| Crystal | Symmetry | System | lab value | Method | Result |
|---|---|---|---|---|---|
| BeMg₄S₅ | I4̄m2, no. 119 | - | - | r2SCAN | electron band mass 0.47 m0 |
| AgF₆GaSn | P3, no. 143 | - | - | rVV10 | theoretical density 5.485 g/cm^3; mean nearest-neighbour (NN) spacing 2.059 Å; unit-cell parameter a 5.675 Å; unit-cell parameter c 4.454 Å; average of the 6 shortest interatomic distances from the Ag site 2.536 Å |
| orthorhombic osmium diboride | Pmmn, no. 59 | (001) in-plane biaxial strain of +1% | unstrained OsB2 (Pmmn): band gap 0 eV (a metal, no gap) | HSE06 | computed VBM–CBM gap 0.0 eV |
| GaGeN₂Ti₄ | P6̄m2, no. 187 | - | - | PBEsol | electronic density of states near the Fermi level (within about 0.2 eV) 0.462 states/eV per atom; VRH shear modulus G 105.8 GPa; Hill-averaged Young's modulus 264.9 GPa; C11 294.3 GPa; C12 111.4 GPa; C13 120.4 GPa |
| Ca₂CuO₄ | I4/mmm, no. 139 | - | - | r2SCAN | lowest optical-branch frequency at the BZ center (negative for an imaginary mode) 145.7 cm^-1 |
| Zn3SeTe2 | Cc | - | - | r2SCAN | atomic volume 27 A^3/atom |
| BiLi₂SbSe₄ | P2/m, no. 10 | - | - | HSE06 | computed E_g (direct) 1.306 eV |
| LuAP | P2₁/m, no. 11 | - | - | WC | computed VBM–CBM gap 3.9 eV |